When CrN (Pnma) is measured, the bulk modulus is 243 GPa (zero-pressure modulus from compression). Calculations on chromium mononitride [P63mc, hexagonal] (treated as non-magnetic) with PBE yield a bulk elastic modulus of 321 GPa.

Calculations on ZrNiP [P63/mmc] with r2SCAN yield a bulk elastic modulus of 186 GPa.

With r2SCAN, we obtain for SrBCCl [Cmce, orthorhombic] a bulk elastic modulus of 66 GPa.

Calculations on vanadium(II) sulfide [I41md, tetragonal] with PBE yield a bulk elastic modulus of 169 GPa.

Calculations on the Y-Pt-Ga compound YPt2Ga [Pnma, orthorhombic] with PBE yield a bulk elastic modulus of 129 GPa.

With r2SCAN+rVV10, we obtain for Ba2HgAs2 [Ibam] a bulk elastic modulus of 42 GPa.

Calculations on W5Si3-type Cr5Si3 with PBE yield a bulk elastic modulus of 226 GPa.

With PBE, we obtain for Nd3Mg13 [R3m] a bulk elastic modulus of 36 GPa.

Calculations on the iron aluminum oxide FeAl3O6 [Pna21, orthorhombic] with r2SCAN+U yield a bulk elastic modulus of 210 GPa.

With r2SCAN, we obtain for the Zr-Co-In compound Zr6CoIn2 [P-62m, hexagonal] a bulk elastic modulus of 105 GPa.

Calculations on the Y-Au-Sn compound YAu2Sn [Fm-3m, cubic] with r2SCAN yield a bulk elastic modulus of 99 GPa.

Calculations on the Lu-Ag-Al compound LuAg2Al [Fm-3m, cubic] with r2SCAN yield a bulk elastic modulus of 100 GPa.

Calculations on the Gd-Ir compound GdIr [Cmcm, orthorhombic] with r2SCAN yield a bulk elastic modulus of 107 GPa.

With PBE, we obtain for the sodium fluoride NaF3 [R-3m, rhombohedral] a bulk elastic modulus of 25 GPa.

As measured, ZrO2 (phase not stated) has a bulk modulus of 212 GPa. With PBE, we obtain for anatase-type zirconium oxide a bulk elastic modulus of 172 GPa.

Calculations on Tl2Hg2CdSe4 [C2/m] with r2SCAN+rVV10 yield a bulk elastic modulus of 35 GPa.

With r2SCAN+rVV10, we obtain for Cu2ThSe4 [Cccm] a bulk elastic modulus of 72 GPa.

Calculations on the Sc-Ag-Sn compound ScAgSn [P63mc, hexagonal] with r2SCAN yield a bulk elastic modulus of 84 GPa.

Calculations on CaAuZn2Al4 [P4/mmm] with r2SCAN yield a bulk elastic modulus of 80 GPa.

Calculations on LiGa2BrCl6 [Cc, monoclinic] with r2SCAN+rVV10 yield a bulk elastic modulus of 8 GPa.

With r2SCAN+rVV10, we obtain for PdGeSe [F-43m, cubic] a bulk elastic modulus of 104 GPa.

Calculations on FeNi3Be4 [P4/mmm] with r2SCAN yield a bulk elastic modulus of 187 GPa.

With r2SCAN, we obtain for the titanium vanadium oxide TiVO2 [R-3m, rhombohedral] a bulk elastic modulus of 197 GPa.

Calculations on the magnesium titanium niobium boride MgTiNbB6 [P-6m2, hexagonal] with r2SCAN yield a bulk elastic modulus of 236 GPa.